Calculated properties

Calculations on Sb4Te3 (R-3m) (-4.5% uniaxial strain along [11-20]) with PBEsol (remark: doubtful: it relaxed to a cell whose proportions differ from the given one's by over 8%) yield an energy relative to the unstrained structure of 10.03 meV atom⁻¹ and a σ (uniaxial, tension positive) of -2.282 GPa.
Calculations on Sc3RhCo2 (I4/mmm) (at 4.5 GPa) with PBEsol yield a density of states N(E) averaged over approximately EF ± 0.4 eV of 0.476 states/eV per atom and a largest local magnetic moment (spin contribution) of 0.000 μ_B.
Calculations on CuTe (P42/mnm) with PET-OMat-S (machine-learned potential) yield an enthalpy of formation of -0.03 eV atom⁻¹. In experiments on CuTe (Pmmn), the formation enthalpy is -23.19 kJ/mol (powder, 298 K, high-speed emf).
Calculations on BaPbO2 (P4/mmm) (on the lattice of BaCaO2) with HSE06 yield a calculated smallest valence-to-conduction band gap at the same k-point of 1.030 eV, a Hill shear modulus of 45.74 GPa, a Young's modulus E in the Hill approximation of 121.7 GPa, an elastic constant C11 of 173.8 GPa, an elastic constant C12 of 113.2 GPa and an elastic constant C13 of 69.74 GPa.